DFT results

formula; space group; case; theory; remark; result; expt.
rhombohedral Cu₃TeS₃Cl; R3m, rhombohedral; +1% biaxial strain in the (11-20) plane, other dimensions held; PW91; -; average electron effective mass 0.37 m₀; -
rhombohedral HgPbS₂; R3m, rhombohedral; at 4.5 GPa; r²SCAN+D3(BJ); -; volume change -5.737 %; -
tetragonal PbRuBa₂O₆; P4/mmm, tetragonal; -; MACE-MPA-0 (machine-learned potential); -; "elastic stiffness coefficient c44 55.09 GPa; ν (Hill average) 0.260; v_L (polycrystal) 4.878 km s⁻¹; polycrystalline transverse sound velocity 2.776 km s⁻¹; Debye temperature from elastic constants 370.9 K"; -
Ni₂PClBr₂; -; freestanding sheet, +3% uniaxial strain in its plane, at right angles to a shortest lattice vector; PBEsol; -; "average DOS within approximately ±0.2 eV of the Fermi level 0.416 states/eV per atom; electron spin polarization in an energy window around E_F 7.31 %; largest atomic spin magnetic moment 0.754 μ_B; 2D uniaxial stress σ (positive in tension) 1.540 N/m"; -
cubic potassium niobate; -; -; SevenNet-0 (machine-learned potential); -; enthalpy of formation -2.47 eV per atom; KNbO3 (orthorhombic perovskite, Amm2): formation enthalpy = -1336 kJ/mol, or -2.769 eV/atom (powder, 298 K, oxide melt solution calorimetry with thermochemical cycle)
tetragonal InBaAs; I4₁md, tetragonal; -; PBEsol; -; "length of lattice vector a 4.876 Å; c-axis length 15.74 Å; mass density 5.805 g cm⁻³; average nearest-neighbor distance ⟨d_NN⟩ 2.943 Å"; -
tetragonal ordered Ga₀.₅In₀.₅Co₃N; P4/mmm, tetragonal; -; PBEsol; -; volume 10.5 A^3/atom; -
cubic nickel germanide; F4̄3m, cubic; -; revPBE; doubtful: it includes the strain energy of another functional's geometry; structural energy difference relative to the Pnma form 560.3 meV per atom; -
cubic antimony trifluoride; Fm3̄m, cubic; -; r2SCAN; -; volume 11.0 A^3/atom; SbF3 (Ama2): volume = 16.76 Å³/atom (diffraction)
tetragonal GeSb₂Se₂Te₂; I4̄m2, tetragonal; -; PET-MAD-S 1.6 (machine-learned potential); -; enthalpy of formation -0.03 eV per atom; -
PbSc2SnO6; R32; -; PBEsol; -; average electron effective mass 1.63 m₀; -
cubic barium stannate; Pm3̄m, cubic; on the lattice of SrSnO3; rSCAN; without LO-TO splitting; highest optical phonon frequency at Γ 704 1/cm; BaSnO3 (cubic perovskite, Pm-3m): highest zone-centre phonon = 723 cm⁻¹ (single crystal, LO3 mode, flux-grown, far-IR spectroscopy)
bcc cobalt; -; -; PBE; -; volume 11.0 A^3/atom; Co (Fm-3m): volume = 11.13 Å³/atom (291 K, diffraction)
lead(II) bromide; -; freestanding sheet; r2SCAN; -; in-plane ⟨Y_2D⟩ 15.79 N/m; -
orthorhombic Mo₃SnTe₈; Pmm2, orthorhombic; -; rVV10; -; "mass density 6.986 g cm⁻³; average nearest-neighbor distance ⟨d_NN⟩ 2.810 Å; length of lattice vector a 3.658 Å; unit-cell parameter b 14.42 Å; c-axis length 6.432 Å; mean Sn-site bond distance (CN = 6) 3.045 Å"; -
NbCo2Al; P4/mmm; -; PBE; -; "average DOS within approximately ±0.2 eV of the Fermi level 0.747 states/eV per atom; average Fermi velocity 3.778 10⁵ m/s; modulus of rigidity (Hill average) 91.78 GPa; VRH Young's modulus 237.8 GPa; elastic stiffness coefficient c11 305.4 GPa; elastic stiffness coefficient c12 130.6 GPa"; -
cubic Cr₄NiMgO₈; F4̄3m, cubic; +3.6% biaxial strain in the (111) plane, other dimensions held; PBEsol; doubtful; "average DOS within approximately ±0.4 eV of the Fermi level 0.593 states/eV per atom; electron spin polarization in an energy window around E_F 13.18 %; strain energy 31.06 meV per atom"; -
antifluorite sodium oxide; -; +1.2% uniaxial strain along [111]; PBE; without LO-TO splitting; highest optical phonon frequency at Γ 271 1/cm; -
orthorhombic titanium orthosilicate; Cmmm, orthorhombic; on the lattice of SnSiO4; GW (G0W0 from LDA); -; calculated energy gap 2.64 eV; -
tungsten disulfide; -; freestanding sheet, -0.75% uniaxial strain in its plane, at right angles to a shortest lattice vector; PBE; -; in-plane lateral strain 0.123 %; -
AgNbO3; Fd-3m; -; PBE; -; "ν (Hill average) 0.316; v_L (polycrystal) 5.711 km s⁻¹; polycrystalline transverse sound velocity 2.960 km s⁻¹; Debye temperature from elastic constants 404.1 K"; -
tetragonal ordered Hf₀.₂₅Ti₀.₇₅Se₂; I4̄2m, tetragonal; -; GFN1-xTB (tight binding); "doubtful; without LO-TO splitting"; highest optical phonon frequency at Γ 198 1/cm; -
CsAuF2; R-3m; -; LDA; doubtful: the gap is so narrow that the bands may be inverted; direction-averaged hole mass m_h (harmonic mean) 2.162 m₀; -
tetragonal ordered SrHf₀.₅Zr₀.₅O₃; P4/mmm, tetragonal; at 5 GPa; PET-OMat-S+D3(BJ) (machine-learned potential); -; volume 13.7 A^3/atom; -